Simulation summary

Cr2InSi (space group #2); DFT (r2SCAN); V/N: 16 Å3/atom
SrInAlO4 (space group Pnma); r²SCAN+rVV10; V/N: 14 Å3/atom
GeS5Sr2Zn (space group #29); DFT (r2SCAN); V/N: 24 Å3/atom
Ag2Cu3O6 (space group P-1); DFT (r2SCAN); V/N: 12 Å3/atom
BBa2Be2C6KO18 (space group #5); hybrid DFT (HSE06); V/N: 13 Å3/atom
Co2Nb (space group #139); r²SCAN+rVV10; V/N: 13 Å3/atom; vs observed: Co2Nb (Fd-3m): volume 12.95 Å³/atom (diffraction)
YInHfTe5 (space group P31m); r²SCAN+rVV10; V/N: 34 Å3/atom
GeIrO3 (space group #31); DFT (r2SCAN); V/N: 11 Å3/atom
As3Cr3Sc (space group #160); r²SCAN+rVV10; V/N: 18 Å3/atom
InO6SbZr (space group #150); r²SCAN+rVV10; V/N: 12 Å3/atom
CsPaTe3 (space group Pm-3m); HSEsol; V/N: 40 Å3/atom
Sr3Y2P4 (space group Pnma); DFT (r2SCAN); V/N: 28 Å3/atom
As3Cu2GeNi (space group #2), non-spin-polarized; r²SCAN+rVV10; V/N: 16 Å3/atom
CuFe2GeC2O4F12 (space group C2/m); r²SCAN+rVV10; V/N: 13 Å3/atom
O6TiY3 (space group #6); r²SCAN+U; V/N: 13 Å3/atom
Ta30Ir7Cu3 (space group Pmmm); DFT (r2SCAN); V/N: 17 Å3/atom
GeMnO6Ti (space group #31); r²SCAN+U; V/N: 10 Å3/atom
Al20Fe10Mo3Si6 (space group #139); DFT (r2SCAN); V/N: 13 Å3/atom
CrPdSe3 (space group #11); r²SCAN+rVV10; V/N: 20 Å3/atom
O6PbSr2Ti (space group #14); DFT (r2SCAN); V/N: 13 Å3/atom
W2Al4Si (space group C2/m); DFT (r2SCAN); V/N: 15 Å3/atom
AlNbO6Pt (space group #18); DFT (r2SCAN); V/N: 10 Å3/atom
MnFeAl10 (space group P312); DFT (r2SCAN); V/N: 15 Å3/atom
ordered Na0.125Li0.875I (space group #225); DFT (r2SCAN); V/N: 28 Å3/atom
Te3YZr2 (space group #8); r²SCAN+rVV10; V/N: 26 Å3/atom
6R-calcium digermanide; DFT (r2SCAN); V/N: 23 Å3/atom
Si6Sn (space group #164); DFT (r2SCAN); V/N: 22 Å3/atom
HgNaTi (space group #63); DFT (r2SCAN); V/N: 22 Å3/atom
GaO4Sc3 (space group #14); DFT (r2SCAN); V/N: 13 Å3/atom
IrO6YZr (space group #29); r²SCAN+rVV10; V/N: 12 Å3/atom
CoCuMgNiSe4 (space group #11); r²SCAN+rVV10; V/N: 18 Å3/atom
Ca3O5Zr (space group #36); DFT (r2SCAN); V/N: 14 Å3/atom